First-principles data

Q: What does PBE give for zinc-blende TaC?
A: The elastic stiffness coefficient c44 is 84.97 GPa.

Q: What does PBEsol give for SnKF3 in No. 221?
A: The elastic stiffness coefficient c44 is 6.33 GPa, the Poisson's ratio (Voigt–Reuss–Hill average) is 0.363, the longitudinal wave speed cL in a polycrystal is 4.295 km s⁻¹, the polycrystalline transverse sound velocity is 1.991 km s⁻¹ and the ΘD (elastic) is 245.5 K.

Q: What does GFN1-xTB (tight binding) give for C7Si in No. 156?
A: The elastic stiffness coefficient c44 is 258.6 GPa, the Poisson's ratio (Voigt–Reuss–Hill average) is 0.185, the empirical Vickers hardness estimate is 47.97 GPa, the longitudinal wave speed cL in a polycrystal is 15.50 km s⁻¹, the polycrystalline transverse sound velocity is 9.640 km s⁻¹ and the ΘD (elastic) is 1669 K.

Q: What does PET-OMAD-S (machine-learned potential) give for Ta4HfC5 in No. 166?
A: The elastic stiffness coefficient c44 is 214.0 GPa.

Task: estimate the PBE result for Rh in No. 225.
Answer: elastic stiffness coefficient c44 188.1 GPa, Poisson's ratio (Voigt–Reuss–Hill average) 0.250, longitudinal wave speed cL in a polycrystal 6.204 km s⁻¹, polycrystalline transverse sound velocity 3.583 km s⁻¹ and ΘD (elastic) 490.5 K
Experiment gives it a C44 of 184.1 GPa (single crystal, 300 K), a Poisson's ratio of 0.26 (fcc, 298 K, annealed), a longitudinal speed of sound of 6.194 km/s (298 K), a transverse speed of sound of 3470 m/s and a Debye temperature of 480 K (low-temperature value).

Task: estimate the PET-OMat-S+D3(BJ) (machine-learned potential) result for low cristobalite (SiO2).
Answer: elastic stiffness coefficient c44 67.39 GPa, Poisson's ratio (Voigt–Reuss–Hill average) -0.079, longitudinal wave speed cL in a polycrystal 4.949 km s⁻¹, polycrystalline transverse sound velocity 3.625 km s⁻¹ and ΘD (elastic) 484.2 K
Experiment gives it a C44 of 67.2 GPa (Brillouin scattering), a Poisson's ratio of -0.166 (low cristobalite) and a Debye temperature of 475 K (α-cristobalite, calorimetric, low-temperature limit, approximate). Experiment gives SiO2 (amorphous) a longitudinal speed of sound of 5.968 km/s (293 K, fused silica). Experiment gives SiO2 (amorphous, vitreous silica) a transverse speed of sound of 3750 m/s, or 3.75 km/s (ultrasonics).

Task: estimate the PBE result for GaInSb2 in No. 156 (with the lattice vectors of InAlSb2).
Answer: elastic stiffness coefficient c44 18.77 GPa, Poisson's ratio (Voigt–Reuss–Hill average) 0.264, longitudinal wave speed cL in a polycrystal 3.636 km s⁻¹, polycrystalline transverse sound velocity 2.060 km s⁻¹ and ΘD (elastic) 211.5 K

Task: estimate the PET-OMAD-S+D3(BJ) (machine-learned potential) result for ZnMgSe2 in No. 160.
Answer: elastic stiffness coefficient c44 14.67 GPa

Q: What does PET-OMat-S (machine-learned potential) give for Ga3InSb4 in No. 156?
A: The elastic stiffness coefficient c44 is 19.98 GPa, the Poisson's ratio (Voigt–Reuss–Hill average) is 0.262, the empirical Vickers hardness estimate is 3.462 GPa, the longitudinal wave speed cL in a polycrystal is 3.661 km s⁻¹, the polycrystalline transverse sound velocity is 2.078 km s⁻¹ and the ΘD (elastic) is 217.3 K.

Q: What does PET-OMAD-S (machine-learned potential) give for Mo2NbCN2 in No. 187?
A: The elastic stiffness coefficient c44 is 196.0 GPa, the Poisson's ratio (Voigt–Reuss–Hill average) is 0.255, the longitudinal wave speed cL in a polycrystal is 8.143 km s⁻¹, the polycrystalline transverse sound velocity is 4.669 km s⁻¹ and the ΘD (elastic) is 711.5 K.

Task: estimate the MACE-MPA-0 (machine-learned potential) result for FeY2CaO6 in No. 148.
Answer: elastic stiffness coefficient c44 19.36 GPa

Q: What does PET-OMAD-S (machine-learned potential) give for Ga5P4As in I-4m2?
A: The elastic stiffness coefficient c44 is 57.01 GPa, the Poisson's ratio (Voigt–Reuss–Hill average) is 0.257, the empirical Vickers hardness estimate is 6.584 GPa, the longitudinal wave speed cL in a polycrystal is 5.495 km s⁻¹, the polycrystalline transverse sound velocity is 3.143 km s⁻¹ and the ΘD (elastic) is 379.3 K.

Task: estimate the PET-OMat-S (machine-learned potential) result for CoNiCuAl3 in P4mm.
Answer: elastic stiffness coefficient c44 113.3 GPa, Poisson's ratio (Voigt–Reuss–Hill average) 0.291, longitudinal wave speed cL in a polycrystal 6.352 km s⁻¹, polycrystalline transverse sound velocity 3.446 km s⁻¹ and ΘD (elastic) 496.1 K

Q: What does GFN1-xTB (tight binding) give for Al6P2NAs3 in P31m?
A: The elastic stiffness coefficient c44 is 25.50 GPa, the Poisson's ratio (Voigt–Reuss–Hill average) is 0.307, the empirical Vickers hardness estimate is 4.743 GPa, the longitudinal wave speed cL in a polycrystal is 5.874 km s⁻¹, the polycrystalline transverse sound velocity is 3.102 km s⁻¹ and the ΘD (elastic) is 382.9 K.

Q: What does SevenNet-0 (machine-learned potential) give for AlRuBi2O6 in No. 123?
A: The elastic stiffness coefficient c44 is 31.18 GPa.

Task: estimate the SevenNet-l3i5 (machine-learned potential) result for TaNbC in No. 156.
Answer: elastic stiffness coefficient c44 75.73 GPa, Poisson's ratio (Voigt–Reuss–Hill average) 0.332, longitudinal wave speed cL in a polycrystal 5.638 km s⁻¹, polycrystalline transverse sound velocity 2.830 km s⁻¹ and ΘD (elastic) 390.3 K

Q: What does r2SCAN give for Al4P3N in No. 215?
A: The elastic stiffness coefficient c44 is 81.14 GPa, the Poisson's ratio (Voigt–Reuss–Hill average) is 0.257, the empirical Vickers hardness estimate is 9.544 GPa, the longitudinal wave speed cL in a polycrystal is 8.676 km s⁻¹, the polycrystalline transverse sound velocity is 4.962 km s⁻¹ and the ΘD (elastic) is 633.8 K.

Task: estimate the PBE result for rock-salt YSe.
Answer: elastic stiffness coefficient c44 12.67 GPa, Poisson's ratio (Voigt–Reuss–Hill average) 0.330, longitudinal wave speed cL in a polycrystal 4.532 km s⁻¹, polycrystalline transverse sound velocity 2.283 km s⁻¹ and ΘD (elastic) 264.2 K

Task: estimate the LDA result for wurtzite InN (remark: doubtful).
Answer: elastic stiffness coefficient c44 49.88 GPa, Poisson's ratio (Voigt–Reuss–Hill average) 0.331, empirical Vickers hardness estimate 8.514 GPa, longitudinal wave speed cL in a polycrystal 5.588 km s⁻¹, polycrystalline transverse sound velocity 2.807 km s⁻¹ and ΘD (elastic) 380.5 K
In experiments on InN (P63mc), the nanoindentation hardness is 8.8 GPa (295 K, nanoindentation on the basal faces) and the Debye temperature is 660 K (calorimetric, fit over narrow temperature range, heat capacity Debye fit). In experiments on InN (P63mc), the C44 is 55 GPa (film, grazing-incidence inelastic x-ray scattering).

Task: estimate the PET-OMat-S (machine-learned potential) result for Al5Sb3As2 in No. 119.
Answer: elastic stiffness coefficient c44 40.76 GPa, Poisson's ratio (Voigt–Reuss–Hill average) 0.258, empirical Vickers hardness estimate 4.788 GPa, longitudinal wave speed cL in a polycrystal 4.972 km s⁻¹, polycrystalline transverse sound velocity 2.838 km s⁻¹ and ΘD (elastic) 311.4 K

Task: estimate the PBE result for Cu in Fm-3m.
Answer: elastic stiffness coefficient c44 81.03 GPa
As measured, it has a C44 of 75.4 GPa (single crystal, 298 K, adiabatic).

Task: estimate the PBE result for TaTe4 in No. 124.
Answer: elastic stiffness coefficient c44 11.82 GPa

Task: estimate the r2SCAN result for Ga3P2Sb in No. 156.
Answer: elastic stiffness coefficient c44 40.96 GPa, Poisson's ratio (Voigt–Reuss–Hill average) 0.234, empirical Vickers hardness estimate 7.040 GPa, longitudinal wave speed cL in a polycrystal 5.323 km s⁻¹, polycrystalline transverse sound velocity 3.136 km s⁻¹ and ΘD (elastic) 364.1 K

Task: estimate the MACE-MPA-0 (machine-learned potential) result for LaN in No. 186 (with the lattice vectors of AcN).
Answer: elastic stiffness coefficient c44 27.89 GPa, Poisson's ratio (Voigt–Reuss–Hill average) 0.344, longitudinal wave speed cL in a polycrystal 4.014 km s⁻¹, polycrystalline transverse sound velocity 1.959 km s⁻¹ and ΘD (elastic) 223.9 K
As measured, unstrained LaN (B1, Fm-3m) has a Debye temperature of 300 K (calorimetric, computed per mole of metal atoms only, low-temperature specific heat).

Task: estimate the PBEsol result for rock-salt ZrN.
Answer: elastic stiffness coefficient c44 124.7 GPa, Poisson's ratio (Voigt–Reuss–Hill average) 0.249, longitudinal wave speed cL in a polycrystal 8.103 km s⁻¹, polycrystalline transverse sound velocity 4.683 km s⁻¹ and ΘD (elastic) 680.0 K
When ZrN (Fm-3m) is measured, the C44 is 138 GPa (295 K, neutron scattering), the Poisson's ratio is 0.25 and the Debye temperature is 515 K (calorimetric, heat capacity).

Task: estimate the PET-MAD-S 1.6 (machine-learned potential) result for GaInNAs in P3m1.
Answer: elastic stiffness coefficient c44 34.15 GPa

Q: What does MACE-MPA-0 (machine-learned potential) give for Cd6SSe4Te in No. 156?
A: The elastic stiffness coefficient c44 is 11.67 GPa, the Poisson's ratio (Voigt–Reuss–Hill average) is 0.347, the longitudinal wave speed cL in a polycrystal is 3.321 km s⁻¹, the polycrystalline transverse sound velocity is 1.609 km s⁻¹ and the ΘD (elastic) is 172.0 K.

Task: estimate the PBEsol result for Pd in No. 225.
Answer: elastic stiffness coefficient c44 77.84 GPa, Poisson's ratio (Voigt–Reuss–Hill average) 0.381, longitudinal wave speed cL in a polycrystal 4.784 km s⁻¹, polycrystalline transverse sound velocity 2.097 km s⁻¹ and ΘD (elastic) 288.5 K
When it is measured, the C44 is 71.1 GPa (single crystal), the Poisson's ratio is 0.39 (fcc, 298 K, annealed), the longitudinal speed of sound is 4.68 km/s, the transverse speed of sound is 2.005 km/s (cubic, 0 K) and the Debye temperature is 275 K.

Q: What does SevenNet-0 (machine-learned potential) give for AlMn2LuAs in No. 107?
A: The elastic stiffness coefficient c44 is 34.86 GPa and the Poisson's ratio (Voigt–Reuss–Hill average) is 0.378.

Q: What does revTPSS give for fcc La in No. 225?
A: The elastic stiffness coefficient c44 is 22.08 GPa.
Experimentally, it has a C44 of 18 GPa (fcc).

Task: estimate the GFN1-xTB (tight binding) result for ZrSi5N8 in No. 82 (remark: doubtful: the cell is unstable against strain in DFT).
Answer: elastic stiffness coefficient c44 74.91 GPa

Q: What does PBE give for Mo in Im-3m?
A: The elastic stiffness coefficient c44 is 101.1 GPa, the Poisson's ratio (Voigt–Reuss–Hill average) is 0.302, the longitudinal wave speed cL in a polycrystal is 6.453 km s⁻¹, the polycrystalline transverse sound velocity is 3.435 km s⁻¹ and the ΘD (elastic) is 455.4 K.
As measured, it has a C44 of 110 GPa (bcc, single crystal, 298 K), a Poisson's ratio of 0.32, a longitudinal speed of sound of 6.3 km/s, a transverse speed of sound of 3350 m/s (298 K) and a Debye temperature of 380 K (bcc, 298 K).